At the PBE+D3(BJ) level, monoclinic AlNbN2Br2 (Pm, #6) shows a d_min(N–first shell) of 1.915 Å and a distance from nitrogen to the furthest atom in its first coordination sphere of 1.989 Å.

According to r²SCAN+rVV10, cubic ScN has a B0 of 218 GPa. Measurements on it find a bulk modulus of 221 GPa (powder, synchrotron XRD in a diamond anvil cell to 53.9 GPa).

According to GGA-PBEsol, trigonal SnSi2Ge3 (P3m1, #156) has a length of lattice vector a of 4.054 Å, a unit-cell edge length c of 9.983 Å, a density of 4.590 g cm⁻³, a mean NN distance of 2.452 Å, a d_min(Ge–first shell) of 2.391 Å and a distance from germanium to the furthest atom in its first coordination sphere of 2.556 Å.

At the GGA-PBE level, hexagonal AlN (P-6m2, #187) (remark: doubtful: it includes the strain energy of another functional's geometry) shows an energy relative to the rock-salt phase of 650.7 meV atom⁻¹.

According to GGA-PBEsol, trigonal NaInB2C2 (P-3m1, #164) (at 3 GPa) has a DOS within ~0.2 eV of EF of 0.232 states/eV per atom.

At the PBE+D3 level, hexagonal ordered AlSe0.5S0.5 (P-6m2, #187) shows a CBM effective mass of 0.77 m₀.

At the r²SCAN level, orthorhombic ordered Hf0.5Zr0.5TaSi2 (Pmm2, #25) (-2% biaxial strain parallel to (001)) shows a distance from silicon to the furthest atom in its first coordination sphere of 3.127 Å and a strain along the (001) plane normal of 4.224 %.

According to rev-vdW-DF2, ScGe2SbTe5 (P3m1) (-2% biaxial strain in the (0001) plane) has a strain energy per atom of 6.388 meV atom⁻¹ and a ⟨σ∥⟩ (tension positive) of -1.804 GPa.

At the LDA level, tetragonal CrN (I4/mmm, #139) (-1.5% biaxial strain parallel to (001)) shows a DOS within ~0.4 eV of EF of 0.789 states/eV per atom and a largest local spin magnetic moment μ_spin of 2.195 Bohr magnetons. Experimentally, unstrained CrN (orthorhombic, Pnma) has an ordered moment of 2.4 μB (for Cr).

At the GGA-PBEsol level, Y3CF5 (P-62m) (at 6 GPa) shows a CBM effective mass of 0.38 m₀.

At the GGA-PBE level, trigonal ordered Mg0.5Zn0.5Se (P3m1, #156) shows a reciprocal of the direction-averaged inverse hole effective mass of 0.346 m₀, an arithmetic mean of the Voigt and Reuss shear moduli of 19.64 GPa, a VRH Young's modulus of 52.11 GPa, a C11 of 77.77 GPa and a C12 of 38.75 GPa.

According to HSE, triclinic Pd3PtSe4S4 (P-1, #2) (+1.5% biaxial strain parallel to (001)) (remark: doubtful: the gap is so narrow that the bands may be crossed or inverted) has a calculated minimum vertical band gap of 0.660 eV.

At the PET-MAD-S 1.6 (machine-learned potential) level, trigonal ordered InP0.375As0.25Sb0.375 (P3m1, #156) shows a mean atomic volume of 29.7 A^3/atom.

According to LDA, cubic Zr3Mg (Pm-3n, #223) has a mean atomic volume of 21.3 A^3/atom.

According to r²SCAN, cubic HGaO2 (P2_13, #198) has a density of 5.680 g cm⁻³, a mean NN distance of 1.368 Å, a length of lattice vector a of 4.934 Å and a shortest distance between gallium and a neighbouring atom of 1.986 Å. In the lab, HGaO2 (orthorhombic, Pnma) shows a density of 5.23 g/cm³ (298 K).

At the GGA-PBE level, CdZn2S3 (P3m1) (+3% uniaxial strain along [11-20]) shows a mean atomic volume of 22.3 A^3/atom.

According to MACE-MPA-0 (machine-learned potential), LaMnFeGe2 (I-4m2) (+4.5% uniaxial strain along [110]) has a strain energy per atom of 9.799 meV atom⁻¹ and a longitudinal stress in uniaxial tension (+) or compression (−) of 3.646 GPa.

At the HSE06@PBE level, rhombohedral ZnPbCl6 (R-3, #148) shows a calculated minimum vertical band gap of 1.638 eV.

At the r²SCAN+rVV10 level, wurtzite GaP (P63mc) (at 1.5 GPa) shows a mean atomic volume of 19.7 A^3/atom. In experiments on GaP (F-43m) at ambient pressure, the volume is 20.24 Å³/atom (diffraction).

At the SCAN level, trigonal Te2SeO9 (P-3m1, #164) (at 8 GPa) (remark: doubtful) shows a DOS within ~0.4 eV of EF of 0.254 states/eV per atom.

At the r²SCAN level, ScBi2FeO6 (R3) (+2% biaxial strain in the (0001) plane, other dimensions held) (remark: not the ground state) shows a total magnetic moment per atom of 0.50 Bohr magnetons per atom.

At the PBEsol0 level, monoclinic CdMnTe2 (Cm, #8) ((001)-plane biaxial strain: +1.5%, cell clamped out of plane) shows a total magnetic moment per atom of 0.00 Bohr magnetons per atom.

According to MACE-MPA-0 (machine-learned potential), monoclinic Rb3TaNb2O9 (Cm, #8) (remark: doubtful) has a lowest optical phonon frequency at Γ (imaginary shown as negative) of 82.63 cm^-1.

At the r²SCAN+rVV10 level, monoclinic TaSnSe4 (P2/m, #10) (in the unit cell of TaSnS4) shows a DOS within ~0.2 eV of EF of 0.322 states/eV per atom.

At the LDA level, monoclinic Sn2OF2 (C2/m, #12) (+1% biaxial strain parallel to (001)) shows a CBM effective mass of 0.69 m₀.

At the GGA-PBEsol level, trigonal ScInGa2O6 (P-3m1, #164) (-3% biaxial strain parallel to (10-10)) (remark: without LO-TO splitting) shows a highest-frequency Γ mode without LO–TO splitting of 715 cm^-1.

At the LDA level, monoclinic HfNiGe2Si2 (C2, #5) (at 5 GPa) shows a mean atomic volume of 14.3 A^3/atom.

According to GGA-PBEsol, monoclinic Cs2BiSbO4 (C2, #5) has a calculated minimum vertical band gap of 2.079 eV.

At the GGA-PBE level, orthorhombic perovskite YScO3 (+4.5% biaxial strain parallel to (001)) shows a length of lattice vector a of 6.000 Å, a unit cell dimension b of 8.353 Å, a unit-cell edge length c of 5.262 Å, a density of 4.581 g cm⁻³, a mean NN distance of 2.152 Å and a d_min(O–first shell) of 2.100 Å. Experiment gives unstrained YScO3 (perovskite, Pnma) a density of 4.931 g/cm³ (from unit-cell volume).

According to r²SCAN+rVV10, MgSnO2 (P4mm) has a density of 4.201 g cm⁻³, a mean NN distance of 2.036 Å, a length of lattice vector a of 3.815 Å, a unit-cell edge length c of 4.753 Å and a mean Mg-site bond distance (CN = 4) of 1.985 Å.

At the MACE-MPA-0 (machine-learned potential) level, monoclinic CdHg2Te3 (C2, #5) (uniaxial strain ∥ [100]: +3%) shows a strain energy per atom of 2.493 meV atom⁻¹ and a longitudinal stress in uniaxial tension (+) or compression (−) of 0.815 GPa.

According to r²SCAN, Ba2HfRuO6 (P4/mmm) (-0.8% biaxial strain in the (001) plane) (remark: not the ground state) has a strain along the (001) plane normal of 0.642 %.